Computed values

Calculations on Al3As2Sb in No. 119 with PET-OMAD-S (machine-learned potential) yield a polycrystalline shear modulus in the Voigt-Reuss-Hill approximation of 32.38 GPa, a VRH-averaged elastic modulus E of 82.42 GPa, an elastic constant C11 of 109.1 GPa, an elastic constant C12 of 26.34 GPa, an elastic constant C13 of 46.33 GPa and an elastic constant C33 of 87.72 GPa.

With PBEsol, we obtain for MgInAlO4 in No. 160 (at 4.5 GPa) a direction-averaged hole mass m_h (harmonic mean) of 2.442 m0.

With HSE06@PBE, we obtain for ordered Si1.5Ge1.5N4 in No. 6 (+2.25% biaxial strain in the (010) plane, other dimensions held) a calculated minimum vertical band gap of 4.100 eV.

With PBEsol, we obtain for quartz (SiO2) in No. 154 a calculated minimum vertical band gap of 5.991 eV. Experimentally, SiO2 (P42/mnm) has an optical gap of 8.75 eV (single crystal, 290 K, optical absorption threshold).

Calculations on CaLaTa2O6 in Fm-3m with r2SCAN (remark: doubtful: it includes the strain energy of another functional's geometry) yield a heat of formation of -3.01 eV/atom.

With BLYP, we obtain for PdNiGe2 in No. 31 a density of states N(E) averaged over approximately E_F ± 0.2 eV of 0.310 states/eV per atom.

Calculations on 2H-CuAlO2 in No. 194 with PBE yield an average volume per atom of 10.3 Å3/atom. In experiments on it, the volume is 9.99 Å³/atom (diffraction).

With PBEsol, we obtain for Ta2O5 in No. 139 a unit cell dimension a of 5.251 Å, a cell parameter along the c axis of 9.587 Å, a calculated density of 5.551 g/cc, a mean NN distance of 1.909 Å, a shortest O–X distance (X in the first shell) of 1.887 Å and a longest O–neighbour distance in the first coordination sphere of 1.925 Å. As measured, Ta2O5 (α, tetragonal) has a density of 8.53 g/cm³ (X-ray).

With PBEsol, we obtain for Hf3SnO8 in P2/m (at 3 GPa) a direction-averaged hole mass m_h (harmonic mean) of 1.712 m0.

With LDA, we obtain for WAs2 in No. 139 (remark: doubtful: it includes the strain energy of another functional's geometry) a heat of formation of 0.23 eV/atom.

Calculations on a sheet of PtS2 with HSE06 yield an ionization potential (IP) of 7.02 eV.

Calculations on HfNi2Si2 in No. 139 (+1% biaxial strain in the (001) plane) with r2SCAN yield a density of states N(E) averaged over approximately E_F ± 0.2 eV of 0.469 states/eV per atom, an elastic strain energy of 1.804 meV/atom and an average in-plane normal stress (+ tensile, − compressive) of 2.193 GPa.

With WC, we obtain for HfWSi in P3m1 a heat of formation of 0.03 eV/atom.

Calculations on Li3Ag3Sn2 in No. 25 (-4.5% biaxial strain in the (001) plane, other dimensions held) with r2SCAN yield a density of states N(E) averaged over approximately E_F ± 0.2 eV of 0.254 states/eV per atom.

Calculations on Sc2InN3 in No. 164 (+2.4% biaxial strain in the (0001) plane) with PBE (remark: without LO-TO splitting) yield a highest optical phonon frequency at Γ of 576 cm-1.

With PBEsol, we obtain for AgGaOS in No. 156 a density of states N(E) averaged over approximately E_F ± 0.2 eV of 0.388 states/eV per atom.